Calculations on Cs₄H₄Se₃SO₁₆ in P1 with SevenNet-0 (machine-learned potential) yield a bulk modulus of 11 GPa.
With PET-OMAD-S (machine-learned potential), we obtain for a Bi_Ta center in TaNbC₂ in P6̄m2 (1 out of 8) a substitution energy of 6.56 eV.
When Hf3SeS5 (alloy, P-3m1) is measured, the band gap is 1.73 eV (300 K, optical absorption edge). Calculations on Hf3SeS5 in P31m with DFT-HSE06 yield a calculated band gap of 1.50 eV.
Calculations on a neutral V_Ge center (site 2 of 3) in Ge₇Si in R3 (32-atom supercell) with DFT-r2SCAN yield a density of states within about 0.4 eV of the Fermi level of 0.186 states/eV per atom.